First-principles data

Compound; Space group; Functional; Formation energy [eV per atom]; experimental value
cubic platinum silicide (PtSi); Fm-3m; PET-MAD-S 1.6 (machine-learned potential); -0.32; PtSi (Pnma): formation enthalpy = -120 kJ/mol (298.15 K)
Pd2LiAg3H4; Amm2; PET-OMat-S (machine-learned potential); -0.06; -